Calculated properties

1. HfZrTi2Sn2S12 (P1, no. 1): r2SCAN+D3(BJ) formation energy from the elements -1.30 eV/atom
2. D1a MoNi4 (101) surface, 6.0 Å film: PBEsol E_surf 3.17 J m⁻²
3. zinc-blende CdTe (F-43m): BLYP V/N 37.9 Å³/atom [measured: volume = 34.01 Å³/atom (diffraction)]
4. RhPt2Ga2 (P-3m1, no. 164): r2SCAN length of lattice vector a 4.138 angstrom, c 5.200 angstrom
5. In2Al3As5 (010) surface (Cm, no. 8), 4.1 Å film: HSE06 computed E_g^dir 2.610 eV
6. Na4LiI5 (R-3m): HSE06 computed largest eigenvalue gap in the neighborhood of the Fermi level 4.720 eV, computed E_gap (HOMO-LUMO) 4.720 eV
7. infinite-layer SrCuO2 (P4/mmm), Mo substituting for Sr, 1 in 8: PBEsol+SOC electronic DOS in a window of about ±0.4 eV centered on the Fermi energy 0.198 states/eV per atom, maximum local spin moment 1.517 μB, largest orbital moment magnitude on any atom 0.070 μB
8. PdAgTl2Cl6 (Fm-3m, no. 225), zinc at the thallium position, 1 in 8: r2SCAN (remark: doubtful) electronic DOS in a window of about ±0.4 eV centered on the Fermi energy 0.320 states/eV per atom